Calculated properties

## V2Fe3Pt3 in C222
SCAN+rVV10 results
remark: doubtful: it includes the strain energy of another functional's geometry
ΔH_mix relative to VPt3 (I4/mmm) and VFe3 (I4/mmm): -226.0 meV/atom

## Y4Sc2O9 in C2/m, neutral Sc vacancy defect (Vac_Sc), 30-atom simulation cell, with respect to the elemental phases
DFT (PBEsol) results
defect formation enthalpy ΔHf: 10.6 eV

## Mo4NiCuAl10 in Pmmm, neutral Mo vacancy defect (Vac_Mo) (site 1 of 3), 32-atom simulation cell, with respect to the elemental phases
optPBE-vdW results
remark: doubtful: it includes the strain energy of another functional's geometry
defect formation enthalpy ΔHf: 1.6 eV

## gahnite (zinc aluminate)
DFT-LDA results
calculated widest DOS gap near the Fermi level EF: 4.029 eV
calculated E_gap (HOMO-LUMO): 4.029 eV

## Mg3PtAl3Ge2 in P-62m, (10-10) surface plane, 11.7 Å slab
v2-sregTM results
electronic density of states near the Fermi level (within about 0.2 eV): 0.223 states/eV per atom

## D019 Co3Pt
DFT-LDA results
electronic density of states near the Fermi level (within about 0.2 eV): 0.805 states/eV per atom
spin polarization P close to the Fermi level: -53.44 %
largest local spin magnetic moment μ_spin: 1.687 μ_B

## Sr2Ga2TaNbO10 in P-1
HSE06 hybrid DFT results
ΔHf: -2.8 eV/atom

## pentavanadium octasulfide in C2/m
r2SCAN meta-GGA results
cell parameter a: 11.27 angstrom
b lattice parameter: 6.928 angstrom
lattice parameter c: 8.005 angstrom
density: 3.728 g/cm^3
average nearest-neighbor distance: 2.366 angstrom
lattice angle β of the conventional cell: 133.2 °
experiment: b = 6.65 Å (powder X-ray diffraction, on the paper's own axes), density = 3.9 g/cm³ (single crystal, F2/m setting, measured density)

## BaPtBi3 in P1
r2SCAN meta-GGA results
electronic density of states near the Fermi level (within about 0.4 eV): 0.466 states/eV per atom

## Hf3Ni2Si2Ge2 in Cm
r2SCAN meta-GGA results
mean Si–neighbor distance (3 nearest neighbors): 2.330 angstrom
mean Ge–neighbor distance (3 nearest neighbors): 2.377 angstrom

## V3Al in P4/mmm, (110) surface plane, 10.8 Å slab
HSE06 hybrid DFT results
electronic density of states near the Fermi level (within about 0.2 eV): 0.561 states/eV per atom

## Cr2Hf2C3 in R3m, Sc substituting for Hf (3-fold site), 25% Sc
SOGGA results
remark: doubtful
electronic density of states near the Fermi level (within about 0.4 eV): 0.472 states/eV per atom
spin polarization P close to the Fermi level: -24.59 %
net μ_spin per cell: 0.705 μ_B
largest local spin magnetic moment μ_spin: 1.434 μ_B

## CaPb2O2Cl2, Pb-site In (In_Pb) in a sheet, on 1 of 10 sublattice sites
r2SCAN meta-GGA results
remark: doubtful
electron affinity: 4.0 eV

## ordered BaSe0.5Te0.5 in P4/mmm, neutral Te vacancy defect (Vac_Te), periodic cell with 32 atoms
r2SCAN meta-GGA results
mean radial displacement of the defect's first coordination shell (positive outward): -0.048 angstrom
largest atomic shift in the host crystal: 0.050 angstrom

## SnCoGe in F-43m, (110) surface plane, 14.5 Å slab
HSEsol results
remark: doubtful: it includes the strain energy of another functional's geometry
surface energy σ: 1.3 J/m^2

## Rb2MgCl2Br2 in I4/mmm
r²SCAN+rVV10 results
calculated lowest direct band-gap energy E_dir: 5.063 eV